Computed values

DFT-PBEsol run on rock-salt cesium fluoride, (001) plane strained biaxially by +3% finished: mean atomic volume = 27.4 Å³/atom [experiment: unstrained CsF (Fm-3m): volume 27.11 Å³/atom (diffraction)]
DFT-PBE run on Cr4Os2B [Fd-3m, cubic] finished: mean atomic volume = 12.2 Å³/atom
DFT-PBE run on ordered Mg0.5Cd0.5O [P4/mmm, tetragonal] finished: mean atomic volume = 12.3 Å³/atom
DFT-PBEsol run on ZrTi6N7 [C2/m, monoclinic], (001) plane strained biaxially by +0.8% finished: mean atomic volume = 9.8 Å³/atom
SevenNet-l3i5 (machine-learned potential) run on L12-ordered Fe3Pt finished: mean atomic volume = 13.1 Å³/atom [experiment: volume 12.97 Å³/atom (diffraction)]
DFT (r2SCAN) run on gallium arsenide [P6_3/mmc, hexagonal] finished: mean atomic volume = 19.1 Å³/atom [experiment: GaAs (F-43m): volume 22.59 Å³/atom (diffraction)]
MACE-MPA-0 (machine-learned potential) run on Ni2AlSb [P4mm, tetragonal], (100) plane strained biaxially by -3% finished: mean atomic volume = 14.8 Å³/atom
PBE+D3(BJ) run on cubic perovskite cesium lead iodide finished: mean atomic volume = 50.9 Å³/atom [experiment: CsPbI3 (Pnma): volume 44.39 Å³/atom (293 K, diffraction)]
DFT (LDA) run on CsTlBr3 [Fm-3m, cubic] finished: mean atomic volume = 35.9 Å³/atom
DFT (r2SCAN) run on MgCdZn8Se10 [P3m1, trigonal], (10-10) plane strained biaxially by +1.5% finished: mean atomic volume = 24.1 Å³/atom
PET-OMAD-S (machine-learned potential) run on VTa2NbN4 [P3m1], at 4.5 GPa finished: mean atomic volume = 12.0 Å³/atom
SevenNet-l3i5+D3(BJ) (machine-learned potential) run on cubic perovskite cesium cadmium chloride, (001) plane strained biaxially by +1.5% finished: mean atomic volume = 29.8 Å³/atom [experiment: unstrained CsCdCl3 (Pm-3m): volume 28.12 Å³/atom (diffraction)]
TPSS run on ordered InP0.25As0.75 [Pm, monoclinic] finished: mean atomic volume = 28.5 Å³/atom
r2SCAN+D4 run on MgB2H8 [P42nm], +0.5% biaxial strain in the (100) plane finished: mean atomic volume = 8.4 Å³/atom
DFT-PBE run on In2CTe [R-3m, rhombohedral], pressurized to 1.5 GPa finished: mean atomic volume = 20.5 Å³/atom
DFT-PBEsol run on B1 lead sulfide, rock-salt (B1) input geometry finished: mean atomic volume = 25.7 Å³/atom [experiment: volume 25.86 Å³/atom (120 K, diffraction)]
DFT-PBE run on ordered In0.2Sc0.8N [R3m, rhombohedral] finished: mean atomic volume = 14.9 Å³/atom
DFT-PBE run on ordered SnS0.5Se0.5 [P4/mmm, tetragonal] finished: mean atomic volume = 26.4 Å³/atom
DFT (LDA) run on ordered Mg0.5Zn0.5O [R-3m, rhombohedral] finished: mean atomic volume = 9.2 Å³/atom
DFT-PBE run on Co3PdSi4 [R3, rhombohedral], +1.5% uniaxial strain parallel to [0001] finished: mean atomic volume = 11.8 Å³/atom
rev-vdW-DF2 run on ordered PtS1.4Se0.6 [P3m1, trigonal], +0.8% uniaxial strain parallel to [1-100] finished: mean atomic volume = 19.0 Å³/atom
DFT-PBE run on Sr2AgGaO4 [P4/mmm, tetragonal] finished: mean atomic volume = 15.8 Å³/atom
DFT-PBE run on Cr3AuGe6 [C2/m, monoclinic] finished: mean atomic volume = 17.5 Å³/atom
PET-OMat-S (machine-learned potential) run on BaZn2P2 [P-3m1, trigonal] finished: mean atomic volume = 22.7 Å³/atom [experiment: BaZn2P2 (I4/mmm): volume 21.37 Å³/atom (diffraction)]